Calculated properties

With DFT-PBEsol, we obtain for MgO₂Zn (space group R3̄m) (-0.75% uniaxial strain along [0001]) a lowest q = 0 optical phonon frequency ν_opt (minus sign if imaginary) of 168.3 cm-1 and an orientationally averaged electronic relative permittivity εr,∞ of 4.023.

With DFT-PBEsol, we obtain for BiNbO₆Rb₂ (space group Fm3̄m) (remark: without LO-TO splitting) an ω_max(Γ) of 756 cm-1.

Calculations on In₂Ni₃Sb₂ (space group C2/m) (+3% biaxial strain in the (001) plane) with PET-OMat-S (machine-learned potential) yield an atomic volume of 19.1 Å³ per atom.

With MACE-MPA-0 (machine-learned potential), we obtain for In2PAs (space group R3m) (-1.2% biaxial strain in the (11-20) plane) an atomic volume of 27.7 Å³ per atom.

With SevenNet-0 (machine-learned potential), we obtain for GeO₈SiSn₂ (space group I4̄) an elastic constant C44 of 25.53 GPa, an isotropic Poisson ratio (VRH) of 0.389, a vL (polycrystal) of 6.206 km s⁻¹, an aggregate shear-wave velocity VS of 2.648 km s⁻¹ and a θD from the mean sound velocity of 407.3 K.

Measurements on Se2Ta (P63mc) find a = 3.436, c = 25.532 Å (4Hc). Measurements on Se2Ta (α) find a density of 8.6 g/cm³. Calculations on 4Hc-Se₂Ta with r2SCAN+D3(BJ) yield a theoretical density of 8.502 g/cc, an average distance from each atom to its closest neighbor of 2.593 angstrom, a unit cell dimension a of 3.450 angstrom, a cell parameter along the c axis of 25.68 angstrom and a shortest interatomic distance involving Ta of 2.591 angstrom.

With PBE+D3(BJ), we obtain for Mo₃Te₈W (space group Pm) a unit cell dimension a of 6.310 angstrom, a unit cell dimension b of 3.469 angstrom, a cell parameter along the c axis of 13.28 angstrom, a theoretical density of 8.550 g/cc, an average distance from each atom to its closest neighbor of 2.727 angstrom and a lattice angle β of the conventional cell of 94.17 deg.

With DFT-PBE, we obtain for Ga2Al (space group I4/mmm) a theoretical density of 5.139 g/cc, an average distance from each atom to its closest neighbor of 2.879 angstrom, a unit cell dimension a of 2.997 angstrom, a cell parameter along the c axis of 11.97 angstrom and a mean bond length between the Ga site and its 12 nearest neighbours of 2.951 angstrom.

Experiment gives FeO4V (P-1) an ordered moment of 4.51 μB (for Fe, the largest of three sites, along the ellipse's major axis, at 2 K, by neutron diffraction). Calculations on FeO₄V (space group Immm) with DFT-PBE yield a density of states within about 0.4 eV of the Fermi energy of 0.705 states/eV per atom, a spin polarization around the Fermi energy of 1.68 % and a maximum spin magnetic moment on a single atom of 1.615 Bohr magnetons.

Experiment gives Se (P21/c) a volume of 30.13 Å³/atom (diffraction). With PET-OMat-S (machine-learned potential), we obtain for Se (space group C2/m) an atomic volume of 23.9 Å³ per atom.

Calculations on zinc blende OZn (-1% biaxial strain in the (111) plane) with Tersoff (force field) yield a strain energy per atom of 1.645 meV per atom and a ⟨σ∥⟩ (tension positive) of -2.258 GPa.

Calculations on CoLa₂O₆Sc (space group P4/mmm) (at 3 GPa) with revPBE yield a theoretical bandgap of 0.00 eV.